ordered Cs<sub>0.5</sub>Li<sub>0.5</sub>N<sub>3</sub> in P2<sub>1</sub>/m / r2SCAN+rVV10 / calculated band gap 4.43 eV
CaLa<sub>4</sub>ON<sub>4</sub> in R3m / GW (G₀W₀@r2SCAN) / calculated band gap 1.98 eV
InPS4 in I-4 / DFT-r2SCAN / calculated band gap 2.86 eV [experimental value: band gap 3.44 eV]
BaIrTlH<sub>6</sub> in F-43m / DFT-HSE06 / calculated band gap 2.67 eV
BaCa<sub>2</sub>I<sub>6</sub> in P-31m / DFT-HSE06 / calculated band gap 4.86 eV
α-NaFeO2-type SrHfN<sub>2</sub> / DFT-HSE06 / calculated band gap 1.19 eV
MgIrAl2 in P42/mnm / DFT-PBE / calculated band gap 0.00 eV
NaNbO<sub>2</sub>F<sub>2</sub> in Pc / GW (G₀W₀@r2SCAN) / calculated band gap 5.48 eV
Zn<sub>2</sub>VN<sub>3</sub> in Cmc2<sub>1</sub> / evGW0 / calculated band gap 2.68 eV [experimental value: Zn2VN3 (alloy, P63mc): band gap 2.15 eV (film, optical transmittance edge)]
CaMgTi2O6 in R3 / evGW0 / calculated band gap 5.88 eV
SrSiH in R-3m / DFT-r2SCAN / calculated band gap 0.00 eV
KNbB<sub>2</sub>O<sub>6</sub> in Cc / r2SCAN+rVV10 / calculated band gap 3.94 eV
SrB2C2 in I4/mcm / DFT-r2SCAN / calculated band gap 0.56 eV
TaI2F7 in C2/c / DFT-HSE06 / calculated band gap 2.23 eV
NaSbP<sub>2</sub>Se<sub>6</sub> in R3 / G0W0 with spin-orbit coupling / calculated band gap 2.12 eV
Cs<sub>2</sub>Tl<sub>2</sub>V<sub>2</sub>O<sub>7</sub> in R-3m / DFT-HSE06 / calculated band gap 3.59 eV
beryllia in Pbca / DFT-HSE06 / calculated band gap 9.19 eV [experimental value: BeO (wurtzite, P63mc): band gap 10.6 eV]
InS in Pnnm / DFT-HSE06 / calculated band gap 2.20 eV [experimental value: band gap 1.9 eV (single crystal, 300 K, optical measurements)]
Na2W4O13 in C2 / DFT-r2SCAN / calculated band gap 2.27 eV [experimental value: Na2W4O13 (P-1): band gap 3.1 eV]
Hg<sub>2</sub>SnF<sub>6</sub> in P-1 / DFT-HSE06 / calculated band gap 3.39 eV
Na2Sn2I3Br3 in R3 / DFT-HSE06 / calculated band gap 2.30 eV
K<sub>2</sub>InNbS<sub>4</sub> in I-42m, start: r²SCAN / GW (G₀W₀@r2SCAN) / calculated band gap 2.66 eV
lithium tetrathioantimonate in Pmn2<sub>1</sub> / GW (G₀W₀@r2SCAN) / calculated band gap 4.23 eV
Re<sub>3</sub>SnSbAs<sub>5</sub> in Fmm2 / DFT-HSE06 / calculated band gap 1.55 eV